First-principles data

[PBE+D3(BJ)] Mo2S3Se (P3m1): computed bandgap energy = 0.68 eV; vs measured: Mo2S3Se (alloy, P63/mmc): optical gap 1.79 eV (1 layer, photoluminescence)
[TPSS] BiTaO4 (Cmmm): computed bandgap energy = 1.91 eV; vs measured: BiTaO4 (phase not stated): band gap 2.6 eV
[PBEsol] AlB2N3 (P63mc), +1% biaxial strain in the (0001) plane, other dimensions held: computed bandgap energy = 3.76 eV
[HSE06@PBE] Al2PAs (R3m), (0001) plane strained biaxially by +3%: computed bandgap energy = 1.99 eV
[r²SCAN] vacancy-ordered double perovskite Cs2PtI6: computed bandgap energy = 0.74 eV; vs measured: optical gap 1.3 eV (powder, UV-vis-NIR with integrating sphere)
[HSE06] Sc2Sb2S3Te3 (C2/m) (remark: doubtful: the step to a band edge, which was taken from another method's bands, may not hold here): computed bandgap energy = 0.79 eV
[GW (G₀W₀@PBEsol)] SnSiC2 (P3m1), uniaxially strained by -3% along [0001]: computed bandgap energy = 1.37 eV
[HSE06+D3(BJ)] InGa2N2As (Cm): computed bandgap energy = 0.00 eV
[GW (G₀W₀@PBEsol)] InGa3Se3S (P3m1), at a pressure of 4.5 GPa: computed bandgap energy = 1.34 eV
[LDA] H (I4/mmm): computed bandgap energy = 8.20 eV; vs measured: H2 (solid, P63/mmc): optical gap 11.1 eV (solid hydrogen, absorption edge, approximate)
[PW91] MgZnSe2 (R3m), at a pressure of 6 GPa: computed bandgap energy = 1.99 eV
[PBEsol] Cu5NiSn2 (Amm2), (010) plane strained biaxially by -2%: computed bandgap energy = 0.00 eV